DFT results

We ran WC on Tl2PtBr2Cl4 in I4/mmm and found that its cell volume per atom is 25.6 Å³ per atom.

When Ca6SiGeO2 in Fm-3m is calculated with r2SCAN meta-GGA, the cell volume per atom is 20.8 Å³ per atom.

We ran PET-MAD-S 1.6 (machine-learned potential) on Li2Ba2ZrS5 in C2/m (+0.5% biaxial strain in the (001) plane) and found that its cell volume per atom is 23.7 Å³ per atom.

We ran GAM on cesium peroxide (CsO) in Cmce (uniaxial strain ε = +1.5% along [010]) and found that its cell volume per atom is 28.5 Å³ per atom. In experiments on unstrained CsO (Immm), the volume is 26.11 Å³/atom (diffraction).

When MgZn4O5 in I4/mmm (+1.5% biaxial strain in the (100) plane) is calculated with PET-OMAD-S (machine-learned potential), the cell volume per atom is 9.8 Å³ per atom.

When LaIn2 in Fd-3m is calculated with HSE06 hybrid DFT, the cell volume per atom is 27.3 Å³ per atom.

When BaLa in P-3m1 is calculated with r2SCAN meta-GGA, the cell volume per atom is 48.6 Å³ per atom.

We ran r2SCAN meta-GGA on K2PbHfTe4 in P2/m (at 1.5 GPa) and found that its cell volume per atom is 33.7 Å³ per atom.

We ran DFT (PBEsol) on WRh in Pmma and found that its cell volume per atom is 14.5 Å³ per atom.

We ran HSE06 hybrid DFT on Ti2InO in P6_3/mmc and found that its cell volume per atom is 14.1 Å³ per atom.

We ran DFT (PBEsol) on zinc silicon phosphide (ZnSiP2) in Cm and found that its cell volume per atom is 18.8 Å³ per atom.

When H4NBr phase III (uniaxial strain ε = +0.75% along [100]) is calculated with HSE06+D3, the cell volume per atom is 11.2 Å³ per atom. When unstrained H4NBr (P4/nmm) is measured, the volume is 11.70 Å³/atom (diffraction).

We ran PET-OMat-S (machine-learned potential) on ScS2 in C2/m and found that its cell volume per atom is 19.8 Å³ per atom.

When silver tungsten sulfide (Ag2WS4) in I-42m is calculated with r2SCAN+rVV10, the cell volume per atom is 24.0 Å³ per atom.

When germanium ditelluride (GeTe2) in P4_2/mnm is calculated with PET-OMAD-S (machine-learned potential), the cell volume per atom is 29.8 Å³ per atom.

We ran PET-OMat-S (machine-learned potential) on ScGa2Al2N5 in R3m ((0001) in-plane biaxial strain of +0.5%) and found that its cell volume per atom is 12.0 Å³ per atom.